compound, space group, system, measured, functional, remark, result
tungstenite (WS2), P6_3/mmc, "Te_W defect, substituted fraction x = 1/8", "WS2 (layered van der Waals crystal, P63/mmc): band gap = 1.4 eV (300 K, ionic liquid-gated ambipolar transistor transfer curves)", SCAN0, doubtful, calculated largest eigenvalue gap in the neighborhood of the Fermi level 1.023 eV; calculated E_gap (HOMO-LUMO) 1.023 eV
B4 MgSe, -, -, "MgSe (zincblende, F-43m): band gap = 4.0 eV", mBEEF, -, calculated largest eigenvalue gap in the neighborhood of the Fermi level 3.779 eV; calculated E_gap (HOMO-LUMO) 3.779 eV
sphalerite ZnTe, -, "Pd_Zn defect, substituted fraction x = 1/16", "undoped ZnTe (sphalerite, F-43m): band gap = 2.25 eV (at Γ)", r2SCAN+rVV10, "doubtful: the moment doesn't fit the electron count, so bands are partly filled on this k-mesh", calculated largest eigenvalue gap in the neighborhood of the Fermi level 1.267 eV; calculated E_gap (HOMO-LUMO) 0.000 eV
Zn2TiO4, Imma, "Li_Zn defect (4-fold site), substituted fraction x = 1/8", "undoped Zn2TiO4 (cubic inverse spinel, Fd-3m): optical gap = 3.56 eV (direct Tauc plot, phase assigned within multiphase powder, diffuse reflectance Tauc plot)", DFT-HSE06, "doubtful: a hybrid seldom loses a moment, so this one has probably kept a false state from its start", calculated largest eigenvalue gap in the neighborhood of the Fermi level 3.130 eV; calculated E_gap (HOMO-LUMO) 0.000 eV; M_tot per cell 0.001 Bohr magnetons; maximum atom-resolved spin moment 0.000 Bohr magnetons
Sc3Al3N2O6, C2/m, "Y substituting for Sc (4-fold site), 1 in 6", -, r2SCANh, -, calculated largest eigenvalue gap in the neighborhood of the Fermi level 4.069 eV; calculated E_gap (HOMO-LUMO) 4.069 eV
ilmenite-type ZnSnO3, -, "Hf_Zn defect, substituted fraction x = 1/8", "undoped ZnSnO3 (R-3): band gap = 3.7 eV (powder, optical absorption)", rev-vdW-DF2, -, calculated largest eigenvalue gap in the neighborhood of the Fermi level 1.171 eV; calculated E_gap (HOMO-LUMO) 0.857 eV
lithium niobate-type MgTiO3, -, "Cd_Ti defect, substituted fraction x = 1/8", "undoped MgTiO3 (geikielite, R-3): band gap = 3.7 eV", evGW0@r2SCAN, -, calculated largest eigenvalue gap in the neighborhood of the Fermi level 3.790 eV; calculated E_gap (HOMO-LUMO) 1.848 eV
GaNbO4, C2/m, "Al_Ga defect, substituted fraction x = 1/6", -, DFT-HSE06, doubtful: the cell isn't fully relaxed, calculated largest eigenvalue gap in the neighborhood of the Fermi level 5.224 eV; calculated E_gap (HOMO-LUMO) 5.224 eV
LaCuCdAs2, P3m1, "Mg_Cu defect, substituted fraction x = 1/6", -, DFT-HSE06, -, calculated largest eigenvalue gap in the neighborhood of the Fermi level 0.605 eV; calculated E_gap (HOMO-LUMO) 0.000 eV
Si, P2_1/m, "neutral V_Si defect (site 1 of 9), simulation box of 36 atoms", "undoped Si (cubic, Fd-3m): band gap = 1.11 eV", DFT-PBEsol, "doubtful: the cell, or its vacuum, may be too small for this result", calculated largest eigenvalue gap in the neighborhood of the Fermi level 0.654 eV; calculated E_gap (HOMO-LUMO) 0.654 eV
Na2MnSnSe4, I-4, -, -, DFT-r2SCAN, -, calculated largest eigenvalue gap in the neighborhood of the Fermi level 1.692 eV; calculated E_gap (HOMO-LUMO) 1.692 eV
ceria (CeO2), Fm-3m, "Ge substituting for O, 12.5% Ge", "undoped CeO2 (fluorite, Fm-3m): band gap = 3.2 eV (single crystal, UV-visible absorption)", PBEsol+U, -, calculated largest eigenvalue gap in the neighborhood of the Fermi level 1.588 eV; calculated E_gap (HOMO-LUMO) 0.442 eV
NbIrCuAl, F-43m, "In_Al defect, substituted fraction x = 1/8", -, DFT-HSE06, -, calculated largest eigenvalue gap in the neighborhood of the Fermi level 0.507 eV; calculated E_gap (HOMO-LUMO) 0.507 eV
Pb7F12Cl2, P-6, "neutral V_F defect (1-fold site), simulation box of 42 atoms", -, DFT-HSE06, -, calculated largest eigenvalue gap in the neighborhood of the Fermi level 3.364 eV; calculated E_gap (HOMO-LUMO) 1.118 eV; M_tot per cell 1 Bohr magnetons; maximum atom-resolved spin moment 0.143 Bohr magnetons
BaWO4, C2/c, -, -, optB88-vdW, -, calculated largest eigenvalue gap in the neighborhood of the Fermi level 4.872 eV; calculated E_gap (HOMO-LUMO) 4.872 eV
Zn3S2Te, R3m, -, -, r2SCAN+rVV10, -, calculated largest eigenvalue gap in the neighborhood of the Fermi level 0.785 eV; calculated E_gap (HOMO-LUMO) 0.785 eV
BaTiAs2O8, C2/m, "Si_As defect, substituted fraction x = 1/8", -, HISS, doubtful, calculated largest eigenvalue gap in the neighborhood of the Fermi level 3.481 eV
Ge5Si, C2/m, -, -, SCAN, -, calculated largest eigenvalue gap in the neighborhood of the Fermi level 0.449 eV; calculated E_gap (HOMO-LUMO) 0.449 eV
Cd2ZnSSe2, P3m1, "neutral Se vacancy (site 2 of 4), 36-atom cell", -, DD-r2SCANH, -, calculated largest eigenvalue gap in the neighborhood of the Fermi level 2.149 eV; calculated E_gap (HOMO-LUMO) 2.149 eV
NaAu3TiTe4, P-43m, "As_Te defect, substituted fraction x = 1/16", -, r2SCAN+D3(BJ)-ATM, -, calculated largest eigenvalue gap in the neighborhood of the Fermi level 0.885 eV; calculated E_gap (HOMO-LUMO) 0.000 eV
Zn3AsCl3, Pm, "neutral As_Cl defect (site 3 of 3), simulation box of 28 atoms", -, vdW-DF-cx, "doubtful: the moment doesn't fit the electron count, so bands are partly filled on this k-mesh", calculated largest eigenvalue gap in the neighborhood of the Fermi level 0.790 eV; calculated E_gap (HOMO-LUMO) 0.000 eV
Cu2SiS3, Cmc2_1, "Br_S defect (next to 3 Cu and 1 Si), substituted fraction x = 1/18", undoped Cu2SiS3 (Cc): band gap = 2.56 eV (powder), DFT-r2SCAN, -, calculated largest eigenvalue gap in the neighborhood of the Fermi level 0.510 eV; calculated E_gap (HOMO-LUMO) 0.510 eV
Tl2GeSe3, P-1, -, band gap = 1.7 eV (triclinic), DFT-HSE06, -, calculated largest eigenvalue gap in the neighborhood of the Fermi level 1.887 eV; calculated E_gap (HOMO-LUMO) 1.887 eV
FrKCl2, R-3m, "Rb substituting for K, 1 in 7", -, BEEF-vdW, -, calculated largest eigenvalue gap in the neighborhood of the Fermi level 4.690 eV; calculated E_gap (HOMO-LUMO) 4.690 eV